Simulation summary

Formula	Space group	System	Theory	Remark	Result	measured
WMn2Pt	P4/mmm, #123	-	GGA-PBEsol	-	single-crystal elastic constant C12 228.6 GPa; single-crystal elastic constant C13 220.8 GPa; single-crystal elastic constant C33 408.5 GPa; single-crystal elastic constant C44 219.9 GPa; largest local magnetic moment (spin contribution) 1.143 μB; Hill-averaged Poisson ratio 0.269	-
MgSnO2	I4mm	-	PET-OMat-S+D3(BJ) (machine-learned potential)	without LO-TO splitting	highest optical phonon frequency at Γ 566 cm^-1	-
BaAl2Te4	P4/nbm, #125	-	PET-OMAD-S (machine-learned potential)	-	V/N 34.0 A^3/atom	volume 34.77 Å³/atom (diffraction)
MgScIrCu	F-43m	-	GGA-PBEsol	-	compression modulus 126 GPa	-
In3AlP3As	R3m, #160	with the lattice vectors of In3AlP3Sb	HSE06	-	calculated E_gap 1.30 eV	-
Hf2ZrS4Se2	P3m1, #156	-	SevenNet-l3i5+D3(BJ) (machine-learned potential)	-	compression modulus 43 GPa	-
LaAu2Al	R-3m, #166	-	GGA-PBEsol	-	compression modulus 93 GPa	-
ScZn2	P6/mmm, #191	under biaxial strain of -2% in the (0001) plane	OFR2	-	average DOS within approximately ±0.2 eV of the Fermi level 0.593 states/eV per atom; mean magnitude of the group velocity on the Fermi surface 5.107 10⁵ m/s; energy relative to the unstrained structure 9.417 meV per atom; avg. in-plane stress (+ = tension) -4.666 GPa	-
HfPtSi	F-43m	-	rSCAN	-	orientationally averaged effective hole mass (harmonic average) 0.402 m_e	-
RbLaIn2Cl6	R3, #146	-	DD-r2SCANH	-	calculated E_gap 5.44 eV	-
Ga2Se2Te	I41md	-	TPSS	-	V/N 29.8 A^3/atom	volume 28.26 Å³/atom (diffraction)
YAgP	P-6m2, #187	-	SevenNet-0 (machine-learned potential)	-	V/N 20.6 A^3/atom	-